DFT results

When β-InSe ((0001) in-plane biaxial strain of -1.5%) is calculated with PBE+D3 (remark: without LO-TO splitting), the ω_max(Γ) is 228 cm⁻¹. Experimentally, unstrained InSe (P63/mmc) has a highest zone-centre phonon of 227 cm⁻¹ (micro-Raman at room temperature).
We ran DFT-PBEsol on Al3PAsSb (space group Cm) (in the Ga3PAsSb lattice) (remark: without LO-TO splitting) and found that its ω_max(Γ) is 421 cm⁻¹.